DFT results

Ru5Pt3 in Pmm2 / PBE (remark: without LO-TO splitting) / top zone-centre optical mode 216 1/cm
Mg2CdZnO4 in R3m / PBE / formation energy from the elements -1.88 eV/atom
antifluorite Rb2Se in Fm-3m, pressurized to 1 GPa / PBE / calculated lowest direct bandgap 2.296 eV
BaIn2 in P4/nmm / PBE+D3 (remark: doubtful) / modulus of rigidity (Hill average) 16.19 GPa / VRH-averaged elastic modulus E 40.91 GPa / single-crystal elastic constant C11 54.71 GPa / single-crystal elastic constant C12 14.14 GPa / single-crystal elastic constant C13 17.13 GPa / single-crystal elastic constant C33 53.19 GPa
NaCu3O2 in R-3m / HSE06 / calculated lowest direct bandgap 2.727 eV
Co2Ni2Al3 in R-3m / MEAM (force field) / lowest optical-branch frequency at the BZ center (negative for an imaginary mode) 69.58 1/cm
Ba2FeNbO6 in Amm2, FM state / PBEsol / density of electronic states g(E) within roughly 0.4 eV on either side of the Fermi level 0.202 states/eV per atom / spin polarisation in the vicinity of the Fermi level -42.55 % / largest on-site spin moment 3.538 μ_B
AuCd2 in Fm-3m / PBEsol / average volume per atom 22.3 Å3/atom
Hf2VCN2 in Immm, ε_biax = -2.4% in the (001) plane / PBE (remark: doubtful) / density of electronic states g(E) within roughly 0.2 eV on either side of the Fermi level 0.430 states/eV per atom / E_strained − E_unstrained 23.67 meV per atom / avg. in-plane stress (+ = tension) -14.47 GPa
ScAlN2 in P4/mmm / PBEsol (remark: doubtful) / lowest optical-branch frequency at the BZ center (negative for an imaginary mode) 206.4 1/cm
Sr2MnSnO6 in P4/mmm / PBE (remark: not the ground state) / net magnetic moment μ 0.30 Bohr magnetons per atom
HfZrTi2O8 in P-4m2 / PBEsol / average volume per atom 10.3 Å3/atom
GaTe, sheet, +2% uniaxial strain in its plane, at right angles to a shortest lattice vector / PBEsol+D3 (remark: doubtful: it includes the strain energy of another functional's geometry) / E_strained − E_unstrained 3.249 meV per atom
GePb2C2 in R3m / PET-OMAD-S (machine-learned potential) / single-crystal elastic constant C44 5.15 GPa / Poisson's ratio (Hill) 0.347
EuGa3Al in I4mm, +2.4% strain applied along the [001] axis / PBE / a-axis lattice constant 4.400 Å / c-axis lattice parameter 10.90 Å / density ρ 6.108 g/cm^3 / mean nearest-neighbour (NN) spacing 2.729 Å / shortest Al–neighbor distance in the first coordination shell 2.532 Å / maximum first-shell bond length around aluminum 2.627 Å
anatase TiO2, ε_biax = -2.4% in the (001) plane / GFN1-xTB (tight binding) / average volume per atom 10.1 Å3/atom [lab value: unstrained TiO2 (I41/amd): volume = 11.36 Å³/atom (diffraction)]